Simulation summary

rigid-ion Morse (force field) predicts that monoclinic GeO₆Si₂ (space group C2) (+1.2% uniaxial strain parallel to [001]) has a volume per atom of 13.9 Å^3/atom.
LDA predicts that monoclinic Br₂CdCl₂Mg (space group Cm) has a volume per atom of 24.0 Å^3/atom.
SevenNet-0 (machine-learned potential) gives Sn2HfRuO6 (space group C2/m) a volume per atom of 13.1 Å^3/atom.
PET-OMat-S (machine-learned potential) predicts that LuFePt (space group Imma) has a volume per atom of 16.8 Å^3/atom.
SevenNet-0 (machine-learned potential) gives trigonal Al₃AsP₂ (space group P3m1) (-1.5% uniaxial strain parallel to [0001]) a volume per atom of 21.5 Å^3/atom.
PBEsol gives tetragonal La₂ScFeO₆ (lanthanum scandium iron oxide) (space group P4/mmm) a volume per atom of 12.0 Å^3/atom.
PBE predicts that orthorhombic NbO₄Si (space group Cmmm) has a volume per atom of 9.9 Å^3/atom.
SevenNet-l3i5 (machine-learned potential) gives monoclinic Mg₂HgZn₂Te₅ (magnesium mercury zinc telluride) (space group Cm) (R3m-ordered, unlike-pair fraction 0%) a volume per atom of 33.0 Å^3/atom.
AM05 gives Cu2I3 (space group R-3c) (at 8 GPa) a volume per atom of 23.0 Å^3/atom.
PBEsol predicts that monoclinic ordered Sn₀.₂₅Si₀.₇₅O₂ (space group C2/m) (-2% uniaxial strain parallel to [010]) has a volume per atom of 8.8 Å^3/atom.
r2SCAN predicts that B2 PtTi (space group Pm3̄m) has a volume per atom of 15.8 Å^3/atom. As measured, it has a volume of 16.26 Å³/atom (diffraction).
PBE gives CaAl2HfO6 (space group R32) (at 7.5 GPa) a volume per atom of 9.7 Å^3/atom.
SevenNet-l3i5 (machine-learned potential) predicts that tetragonal HfO₈Si₂Sn (space group I4̄m2) has a volume per atom of 11.0 Å^3/atom.
PBE+D3(BJ) predicts that trigonal In₄SSeTe₂ (space group P3m1) ((0001) biaxial strain, ε = -2%) has a volume per atom of 30.8 Å^3/atom.
SevenNet-l3i5 (machine-learned potential) predicts that monoclinic CoPt₂RuSi₄ (cobalt platinum ruthenium silicide) (space group Pm) (at 6 GPa) has a volume per atom of 13.6 Å^3/atom.
PBE+D3(BJ) gives alpha-GaPO4 (space group P3121) a volume per atom of 12.8 Å^3/atom. Measurements on it find a volume of 12.60 Å³/atom (173 K, diffraction).
r2SCAN predicts that trigonal AsGaInP (space group P3m1) has a volume per atom of 24.2 Å^3/atom.
PET-OMat-S (machine-learned potential) predicts that monoclinic ordered W₀.₈₇₅Mo₀.₁₂₅ (space group C2/m) has a volume per atom of 16.1 Å^3/atom.
PBEsol predicts that ScTaSn2 (space group Pmn21) has a volume per atom of 21.2 Å^3/atom.
PET-OMat-S+D3(BJ) (machine-learned potential) gives rhombohedral ordered HgSe₀.₅Te₀.₅ (space group R3m) a volume per atom of 32.3 Å^3/atom.
PBE gives rhombohedral ordered Ca₀.₂₅Ba₀.₇₅O₂ (space group R3̄) a volume per atom of 18.0 Å^3/atom.
MACE-MPA-0 (machine-learned potential) gives TiTa5Ru6 (space group P2/m) a volume per atom of 15.8 Å^3/atom.
SevenNet-0 (machine-learned potential) gives rock-salt sodium bromide (space group Fm3̄m) (+3% uniaxial strain parallel to [001]) a volume per atom of 27.9 Å^3/atom. In experiments on unstrained NaBr (Fm-3m), the volume is 26.64 Å³/atom (diffraction).
PET-OMat-S (machine-learned potential) gives tetragonal CO₂ (carbon dioxide) (space group P4₂/mnm) a volume per atom of 10.8 Å^3/atom. Experiment gives CO2 (Pa-3) a volume of 14.82 Å³/atom (150 K, diffraction).